compound	symmetry	system	theory	remark	result	experimental value
Ir2Ag3	R-3m	-	r2SCAN	-	mean atomic volume 15.7 Å³ per atom	-
half-Heusler IrTaGe	-	under biaxial strain of -1% in the (110) plane	PET-MAD-S 1.6 (machine-learned potential)	-	energy difference ΔE with respect to the unstrained lattice 3.627 meV atom⁻¹; mean in-plane stress (negative in compression) -3.361 GPa	-
NbTiSr₂O₆	I4/m	[110] axis strained uniaxially by +1%	r2SCAN	-	mean atomic volume 12.6 Å³ per atom	-
Cd₃AuCa	I4mm	-	HSE06	-	DOS near EF (about ±0.2 eV) 0.430 states/eV per atom	-
CaPbF₄	P4/mmm	-	r2SCAN	-	formation enthalpy -3.40 eV per atom	-
Ni₃Pd₂CoAs₃	Amm2	-	PBEsol	-	formation enthalpy -0.31 eV per atom	-
HfNbTi2C4	Pmm2	-	PET-OMAD-S (machine-learned potential)	-	lowest ω_opt(Γ) (< 0 if imaginary) 158.3 1/cm	-
rock-salt ZrC	-	[111] axis strained uniaxially by -1%	rev-vdW-DF2	-	mean atomic volume 12.8 Å³ per atom	unstrained ZrC (Fm-3m): volume = 12.98 Å³/atom (298 K, diffraction)
ordered Ta₀.₅Nb₀.₅Co₂Al₃	I4/mmm	under biaxial strain of -0.5% in the (100) plane	PBEsol	without LO-TO splitting	ω_max(Γ) 399 1/cm	-
ordered AuAlS₀.₅Te₀.₅Se	C2	-	PBEsol	-	mean atomic volume 23.9 Å³ per atom	-
InGaSTe	Pm	-	HSE06	-	calculated Eg 1.37 eV	-
PdCoHf₄	P4/mmm	-	PBEsol	-	formation enthalpy -0.37 eV per atom	-
Ga₃Au₂Y	P6/mmm	same cell size and shape as YRh₂Ga₃	MS2	-	DOS near EF (about ±0.2 eV) 0.265 states/eV per atom	-
Hf₃GeO₈	P4̄3m	-	PET-OMAD-S (machine-learned potential)	-	Hill shear modulus 94.60 GPa; polycrystalline Young's modulus (Hill) 250.8 GPa; elastic stiffness c11 391.6 GPa; elastic stiffness c12 164.2 GPa; elastic stiffness c44 83.64 GPa; Poisson's ratio (Voigt–Reuss–Hill average) 0.326	-
HfZrCTe	P-6m2	-	MS-B86bl	-	mean atomic volume 17.7 Å³ per atom	-
RuMo₄	I4/m	-	r2SCAN	-	bulk resistivity × MFP, c direction 5.518 10⁻¹⁶ Ω m²	-
InAl3P2Sb2	Cm	-	r2SCAN	doubtful	me* 0.32 m0	-
NbBaP₂O₈	C2/m	[100] axis strained uniaxially by +2.25%	r2SCAN+rVV10	doubtful: a missing or small moment may come from starting with too little spin, or none	DOS near EF (about ±0.4 eV) 0.446 states/eV per atom	-
Cd3Zn2Se3STe	Cm	+2% uniaxial strain along [010]	PBEsol	-	mean atomic volume 26.1 Å³ per atom	-
TaNi2Cu	I4/mmm	-	r2SCAN	-	formation enthalpy -0.19 eV per atom	-
CrLiSe₂	R3m	-	PBEsol	-	magnetic moment per atom 0.75 μB/atom	-
CoIrRuNb	Pmmm	under an applied pressure of 3 GPa	optB88-vdW	-	mean atomic volume 13.9 Å³ per atom	-
FeCo₂Si	Fm3̄m	[001] axis strained uniaxially by -3.6%	LDA	-	mean atomic volume 10.3 Å³ per atom	-
AgNaSe	Cmme	same cell size and shape as NaAgS	PBEsol	-	calculated Eg 1.90 eV	-